Calculated properties

rock-salt vanadium(II) oxide, on the r2SCAN+U structure by r2SCANh => calculated band gap 2.9 eV
trizinc diarsenide [No. 137], on the r2SCAN structure by G₀W₀@HSE06 => calculated band gap 0.8 eV; vs experiment: Zn3As2 (I41/acd): band gap = 1.0 eV